Simulation summary

Crystal & Symmetry & Method & Result & experiment \\
\hline
CoTiN2 & I-42d & DFT-HSE06 & theoretical lowest direct bandgap 2.34 eV & - \\
FeRuSi$_3$ & P2$_1$/c, #14 & DFT-HSE06 & theoretical lowest direct bandgap 1.22 eV & - \\
VBrF$_2$ & C2/m, #12 & r2SCAN+U+rVV10 & theoretical lowest direct bandgap 0.99 eV & - \\
ZnFeO(PO4) & Cc & r2SCAN+U & theoretical lowest direct bandgap 2.52 eV & - \\
SiBCP & R3m, #160 & DFT-HSE06 & theoretical lowest direct bandgap 3.38 eV & - \\
SrMgZnTeO6 & P-3 & DFT-HSE06 & theoretical lowest direct bandgap 4.49 eV & - \\
beta′-MoO$_3$ & - & DFT-HSE06 & theoretical lowest direct bandgap 2.83 eV; theoretical SOC-corrected band gap 2.83 eV & MoO3 (Pnma): band gap 2.9 eV (direct); MoO3 (orthorhombic alpha-MoO3, Pnma): smallest direct gap 3.2 eV (nanostructure, diffuse reflectance spectroscopy) \\
La4Hf3O12 & R-3 & DFT-HSE06 & theoretical lowest direct bandgap 5.92 eV & - \\